Simulation summary

Crystal, Symmetry, Case, Method, Remark, Result, expt.
gallium(II) sulfide (GaS), -, "neutral missing S atom in a sheet, 36-atom simulation cell", DFT-PBE, -, calculated largest energy gap near the Fermi level 1.125 eV; calculated ε(lowest unoccupied) − ε(highest occupied) 1.125 eV, -
3R-niobium diselenide, R3m, "free-standing 2D crystal, layer count 1", PBE+D3(BJ), -, density of states within about 0.2 eV of the Fermi energy 0.885 states/eV per atom, -
Cs2Pt3S2Se2, Fmm2, "(110) surface, 5.6 Å film", DFT-PBEsol, -, average nearest-neighbor distance ⟨d_NN⟩ 2.531 angstrom; distance between the top and bottom atomic planes of the slab 5.655 angstrom; smallest interatomic separation 2.194 angstrom, -
gallium phosphide (GaP), R3̄m, "neutral Ga-on-P antisite defect, 28-atom supercell at +0.75% (0001) epitaxial strain", DFT-PBE, -, total magnetic moment per cell 0.000 μB; highest spin magnetic moment among all atomic sites 0.000 μB, -
strontium cerate (SrCeO₃), P3m1, "substitutional Ba on the Sr site, substituted fraction x = 1/6", HSE06+D3(BJ), -, calculated largest energy gap near the Fermi level 3.476 eV; calculated ε(lowest unoccupied) − ε(highest occupied) 3.476 eV, -
H₁₆As₃PF₄, Cm, -, SevenNet-l3i5+D3(BJ) (machine-learned potential), -, formation energy referenced to the P63mc phases of H₄PF and H₄AsF 0.170 meV per atom, -
Heusler SnCo₂Ti, Fm3̄m, "(110) surface plane, 8.5 Å thick film", DFT-r2SCAN, doubtful, work function φ 4.41 eV, -
R-niobium pentoxide, -, "(100) surface plane, 13.0 Å thick film", DFT-PBE, -, electron affinity (EA) 4.39 eV, Nb2O5 (phase not stated): electron affinity = 4.33 eV
AlCuRu, Fmmm, "neutral missing Cu atom, 24-atom supercell, referenced to the pure elements", DFT-PBE, -, formation energy E_f 0.58 eV, -
MoHfN₂O₂, C2/m, "(001) surface plane, 13.0 Å thick film", PBE0@PBE, -, electron affinity (EA) 4.99 eV, -
Sr₃BaLi₂Na₂H₁₂, P4̄m2, -, SevenNet-l3i5 (machine-learned potential), -, highest zone-center phonon frequency of the computed cell 1336 cm^-1, -
PtPBr, P3m1, -, PBE+D3(BJ), -, mean atomic volume 21.0 Å³ per atom, -
ordered HgTe₀.₇₅S₀.₂₅, P4̄3m, "substitutional Cl on the Te site, substituted fraction x = 1/12", PET-OMAD-S+D3(BJ) (machine-learned potential), -, ΔE_sub -0.73 eV, -
Al₂GaInP₃As, Pm, -, DFT-r2SCAN, -, calculated bandgap 1.52 eV, -
chalcopyrite copper aluminum disulfide, -, -, DFT (LDA), -, mean atomic volume 17.6 Å³ per atom, volume = 18.38 Å³/atom (diffraction)
ThRu2Ge2, I4/mmm, -, r2SCAN+D3(BJ)+SOC, -, density of states within about 0.2 eV of the Fermi energy 0.445 states/eV per atom, -
ordered FeSe₀.₅Te₀.₅, P6̄m2, "(112̄0) surface plane, 8.0 Å thick film", PET-OMat-S (machine-learned potential), -, surface energy per unit area 0.15 J m-2, -
Ge₂SiC, P3m1, "(112̄0) surface plane, 7.0 Å thick film", DFT-PBE, -, electron affinity (EA) 4.36 eV, -
ordered ZrSi₀.₅Ge₀.₅, P2₁/m, "(010) surface plane, 5.8 Å thick film", DFT-PBE, -, average nearest-neighbor distance ⟨d_NN⟩ 2.598 angstrom; distance between the top and bottom atomic planes of the slab 4.228 angstrom; smallest interatomic separation 2.423 angstrom, -
GeSi3O8, P-4, "Al substituting for Si (site 2 of 2), 1 in 6", DFT-PBEsol, -, calculated largest energy gap near the Fermi level 4.843 eV; calculated ε(lowest unoccupied) − ε(highest occupied) 0.000 eV, -
2H-silver, -, "(0001) surface plane, 4.7 Å thick film", WC, -, calculated bandgap 0.00 eV, "bulk Ag (phase not stated): band gap = 0 eV (a metal, no gap)"
Al₂LaGe₂, P3̄m1, -, DFT-PBE, -, mean atomic volume 22.9 Å³ per atom, volume = 22.43 Å³/atom (diffraction)
A7 phosphorus, -, -, r2SCAN+D3(BJ), -, density of states within about 0.4 eV of the Fermi energy 0.163 states/eV per atom, -
Fe3Co, Pmma, -, DFT-PBEsol, -, mean atomic volume 11.1 Å³ per atom, -